Calculated properties

Crystal & Space group & observed & Functional & Result \\
\hline
alumotantite (aluminum tantalate) & - & AlTaO4 (C2/m): thermal conductivity = 3.9 W/(m K) (polycrystal, 94.5% dense, 298 K, laser flash with DSC heat capacity) & r²SCAN & a-axis lattice thermal conductivity at 300 K (r2SCAN, phonon BTE) 14.12 W m⁻¹ K⁻¹; BTE-calculated b-direction phonon thermal conductivity κ_ph at 300 K in r2SCAN 6.91 W m⁻¹ K⁻¹; c-axis κ_lat at 300 K from first-principles Boltzmann transport (r²SCAN) 12.59 W m⁻¹ K⁻¹; phonon MFP at 50% of cumulative κ_L at 300 K from the Boltzmann transport equation with r2SCAN 47.6 nm; mean κ_lat at 300 K with no phonon–isotope scattering (r2SCAN phonon BTE) 11.26 W m⁻¹ K⁻¹; proportion of heat-carrying phonon scattering due to four-phonon interactions in an r2SCAN BTE calculation at 300 K 4.4 % \\
tricalcium aluminate (Ca3Al2O6) & I4/mmm & - & r²SCAN & highest Γ-point phonon frequency without LO–TO splitting 780 cm⁻¹; scattering efficiency S of the strongest band at Raman shifts from 120 to 400 cm⁻¹ 9.5 10⁻⁹ per cm and steradian \\
SiAs4Se4 & P-3m1 & - & Meep, on r2SCAN+D4 & wire-grid extinction ratio (ER) at λ = 193 nm 10.9 dB; wire-grid polarizer transmittance at 193 nm 25 % \\
Ag2Ti & P4/nmm & - & isotropic Eliashberg theory in r2SCAN & isotropic Eliashberg T_c (r2SCAN, SOC-corrected where applicable) 0.0 K \\